Calculated properties

monoclinic C6H8Cl2N2Pt (P2/c)
functional: rVV10
average volume per atom: 11.3 Å³/atom
experimental value: volume 11.66 Å³/atom (296 K, diffraction)

AuGaSe2 (R-3m)
functional: B1WC
average volume per atom: 23.0 Å³/atom

triclinic Ni2Pd2Au3In2 intermetallic (P-1), P-1 site ordering, fraction of unlike pairs = 57%
functional: DFT (PBEsol)
average volume per atom: 15.5 Å³/atom

CuAl8 (I4/mmm), +1% biaxial strain in the (001) plane
functional: MACE-MPA-0 (machine-learned potential)
average volume per atom: 16.0 Å³/atom